At the DFT (PBE) level, FeMnNi (Cm, #8) shows a volume of 11.0 Å³ per atom.
According to DFT-LDA, S7SeTa3W (P3m1, #156) has a computed band gap of 0.00 eV.
At the DFT (PBE) level, β-cobalt metal shows a volume of 10.9 Å³ per atom. Measurements on it find a volume of 11.17 Å³/atom (diffraction).
At the DFT (PBEsol) level, MgCu2-type lanthanum dialuminide shows a density of 4.895 g/cm³, a mean distance to the nearest neighbour of 3.013 Å, a lattice constant a of 8.059 Å and a mean distance from the La site to its 16 nearest neighbours of 3.378 Å. Experimentally, it has a density of 4.74 g/cm³ (X-ray density) and a = 8.18 Å (C15 (Cu2Mg type), diffraction).
At the DFT (PBEsol) level, CdHgTe2 (P3m1) (+2% biaxial strain in the (0001) plane) (remark: without LO-TO splitting) shows a top optical phonon of 140 cm⁻¹.
According to DFT (PBEsol), hafnium(III) nitride (P63/mmc, #194) (uniaxial strain ∥ [0001]: +3.6%) (remark: without LO-TO splitting) has a top optical phonon of 608 cm⁻¹.
At the PBE+D3(BJ) level, Al8S3Se5 (Pm, #6) (+1.6% (001) biaxial strain) shows a lattice constant a of 6.436 Å, a lattice constant b of 3.719 Å, a lattice constant c of 16.06 Å, a density of 3.054 g/cm³, a mean distance to the nearest neighbour of 2.391 Å and a shortest distance from Al to its first shell of neighbours of 2.339 Å.
According to DFT (PBE), a two-dimensional crystal of indium monoiodide has a computed band gap of 2.13 eV.
According to PET-OMAD-S (machine-learned potential), CoSb3 (Im-3) has a bulk modulus of 88 GPa. Measurements on it find a bulk modulus of 84 GPa (skutterudite).
According to MACE-MPA-0+D3(BJ) (machine-learned potential), W3MoTe8 (Pmm2) has a lowest optical phonon at the zone centre (negative if imaginary) of 19.33 cm⁻¹.
According to GFN1-xTB (tight binding), GeSi9 (I-4, #82) (remark: without LO-TO splitting) has a top optical phonon of 441 cm⁻¹.
According to DFT-LDA, Ge2SbScSe5 (P3m1, #156) has a hole mass (harmonic mean over directions) of 0.717 m_e.
At the r2SCAN meta-GGA level, Ba2O6TiZr (P4/mmm, #123) (-1.5% (110) biaxial strain) (remark: doubtful: the result may have an error that comes from the set-up or the analysis) shows a mean electron mass of 0.69 electron masses.
According to PBE+D3(BJ), S3Sb4Te3 (C2/m, #12) (uniaxial strain ∥ [001]: +2.4%) has a volume of 28.5 Å³ per atom.
According to PBEsol+D3, BeTe4Zn3 (Cm, #8) (uniaxial strain ∥ [001]: +3%) has a computed smallest direct gap of 1.503 eV.
According to DFT (PBEsol), AlInN3Sc (Imm2, #44) (uniaxial strain ∥ [100]: -1.5%) has a computed smallest direct gap of 1.863 eV.
According to PBE+D3(BJ), Mo3ReS5Se3 (Pm, #6) ((001) biaxial strain, ε∥ = +1.5%, ε⊥ = 0) has a mean distance to the nearest neighbour of 2.437 Å, a shortest distance from Se to its first shell of neighbours of 2.521 Å and a longest distance from Se to its first shell of neighbours of 2.549 Å.
According to r2SCAN+rVV10, ReSSe (P63mc, #186) (remark: doubtful: it relaxed to a cell whose proportions differ from the given one's by over 8%) has a computed band gap of 0.00 eV. In experiments on ReSSe (alloy, P-1), the optical gap is 1.39 eV (exciton peak in optical absorption).
At the r2SCAN meta-GGA level, K5MnO4 (Pmn21) shows a largest spin moment on one atom of 3.590 μB.
At the DFT (PBEsol) level, CdHfBi2 (R-3m) shows a density of 10.92 g/cm³, a mean distance to the nearest neighbour of 3.181 Å, a lattice constant a of 3.290 Å, a lattice constant c of 34.51 Å and a mean distance from the Hf site to its 6 nearest neighbours of 3.145 Å.
At the DFT (PBEsol) level, Co2NiSi6 (P-3m1, #164) (at p = 8 GPa) shows a lattice constant a of 3.710 Å, a lattice constant c of 9.143 Å, a density of 5.259 g/cm³, a mean distance to the nearest neighbour of 2.256 Å, a shortest distance from Co to its first shell of neighbours of 2.238 Å and a longest distance from Co to its first shell of neighbours of 2.283 Å.
According to DFT (PBEsol), CoCu (C2/m, #12) has an energy of formation of 0.14 eV per atom.
At the GW (G0W0@PBE) level, KLaO6Ti2 (P4/mmm, #123) shows a computed band gap of 3.40 eV.
According to SevenNet-0 (machine-learned potential), Au2NiSn3 (R-3c, #167) has a shear modulus (Hill average) of 10.95 GPa, a Young's modulus (Hill average) of 31.43 GPa, an elastic constant C11 of 91.11 GPa, an elastic constant C12 of 78.75 GPa, an elastic constant C13 of 67.16 GPa and an elastic constant C33 of 123.9 GPa.
At the PET-MAD-S 1.6 (machine-learned potential) level, AISe (I41/amd, #141) shows an energy relative to the I-42d structure of 84.42 meV/atom.
According to GFN1-xTB (tight binding), carborundum (P63mc, #186) ((0001) biaxial strain, ε∥ = +1.6%, ε⊥ = 0) has an energy relative to the unstrained cell of 9.124 meV/atom and a mean in-plane stress, positive in tension of 7.816 GPa.
At the MACE-MPA-0 (machine-learned potential) level, CoPtCu2 (P4mm) shows a lowest optical phonon at the zone centre (negative if imaginary) of 100.1 cm⁻¹.
According to DFT (PBE), CoLi8O6 (P63cm, #185) (uniaxial strain ∥ [0001]: +2%) has a largest spin moment on one atom of 0.705 μB.
According to SevenNet-0 (machine-learned potential), MnNiO4Pd2 (P2/m, #10) has a lowest optical phonon at the zone centre (negative if imaginary) of -107.9 cm⁻¹.
According to DFT (PBEsol), Pb7S5Te2 (C2/m, #12) has a volume of 27.8 Å³ per atom.
According to DFT (PBE), Al2Nb3W3 (Pmm2, #25) has a density of states within about 0.2 eV of the Fermi level of 0.915 states/eV per atom.
At the WC level, CuGaOSe (R3m, #160) (at p = 1.5 GPa) shows a density of states within about 0.2 eV of the Fermi level of 0.412 states/eV per atom and a mean Fermi velocity of 3.023 10⁵ m/s.